Calculated properties

We ran r²SCAN+rVV10 on Cl4NbOTl [C2, no. 5] and found that its volume is 23.8 Å³/atom.
We ran r²SCAN+rVV10 on Bi2S6ScTl3 [C2/m, no. 12] and found that its volume is 25.5 Å³/atom.
When As2CoGd2O2Zn [P-4m2, no. 115] is calculated with r²SCAN, the volume is 17.1 Å³/atom.
We ran r²SCAN on PtTc3 [P63/mmc, no. 194] and found that its volume is 14.4 Å³/atom.
We ran r²SCAN+rVV10 on HK3MoOS4 [Pmn21, no. 31] and found that its volume is 24.1 Å³/atom.
When Fr2Au2S3 [C2/c] is calculated with r²SCAN+rVV10, the volume is 31.5 Å³/atom.
When YRuRhP2 [I-4m2] is calculated with r²SCAN, the volume is 15.4 Å³/atom.
When Ge2IrNiY [I-4m2, no. 119] is calculated with r²SCAN, the volume is 16.9 Å³/atom.
When CaGa2Pd4Zn [R-3m, no. 166] is calculated with r²SCAN, the volume is 16.8 Å³/atom.
When C2MoNd2 [P42/mnm, no. 136] is calculated with r²SCAN, the volume is 17.6 Å³/atom.
When Cl8CsInPb2 [P-1, no. 2] is calculated with r²SCAN+rVV10, the volume is 28.5 Å³/atom.
When ordered Ba0.5Sr0.5AgZn [P-3m1, no. 164] is calculated with r²SCAN, the volume is 27.4 Å³/atom.
When I6TeTl2 [P21/c, no. 14] is calculated with r²SCAN+rVV10, the volume is 40.1 Å³/atom. When it is measured, the volume is 40.12 Å³/atom (diffraction).
We ran r²SCAN+U on Ac2CuO4 [I4/mmm] and found that its volume is 14.6 Å³/atom.
When Ag2Cl6IrTl [R-3, no. 148] is calculated with r²SCAN+rVV10, the volume is 25.6 Å³/atom.
When AgMgRh [P3m1, no. 156] is calculated with r²SCAN, the volume is 15.7 Å³/atom.
We ran r²SCAN on AlPt4Sc3 [P4/mmm, no. 123] and found that its volume is 16.9 Å³/atom.
We ran r²SCAN+rVV10 on GeH2At2 [C2/m] and found that its volume is 29.4 Å³/atom.
When C13H11NO4 [P-1] is calculated with r²SCAN+rVV10, the volume is 9.2 Å³/atom.
When ordered KZnAs0.5P0.5 [P-6m2, no. 187] is calculated with r²SCAN+rVV10, the volume is 24.7 Å³/atom.
We ran r²SCAN+rVV10 on O5Rb8 [C2/m, no. 12] and found that its volume is 27.9 Å³/atom.
When CaGeF4 [Amm2] is calculated with r²SCAN, the volume is 14.1 Å³/atom.
We ran r²SCAN on COS2Sc4 [P2/m, no. 10] and found that its volume is 14.7 Å³/atom.
We ran r²SCAN on Ge3La2Ni4Sb [P-4m2, no. 115] and found that its volume is 17.9 Å³/atom.
When RhSiV6 [Pm-3, no. 200] is calculated with r²SCAN, the volume is 13.1 Å³/atom.
When LaNi2PtB [Imma] is calculated with r²SCAN, the volume is 15.7 Å³/atom.
When V5GaC2 [Immm] is calculated with r²SCAN, the volume is 11.3 Å³/atom.
When GeP3 [Pmm2, no. 25] is calculated with r²SCAN, the volume is 17.2 Å³/atom. Experiment gives GeP3 (R-3m) a volume of 17.81 Å³/atom (diffraction).
When Ba3Pd2Al9 [Immm] is calculated with r²SCAN, the volume is 23.8 Å³/atom.
When C9H17NO6 [P21, no. 4] is calculated with r²SCAN+rVV10, the volume is 7.7 Å³/atom. As measured, C9H17NO6 (P21) has a volume of 8.29 Å³/atom (293 K, diffraction).
We ran r²SCAN+U on F6FeNiZn [P42nm, no. 102] and found that its volume is 11.6 Å³/atom.
We ran r²SCAN on Pd8Si2Bi [C2/m] and found that its volume is 15.7 Å³/atom.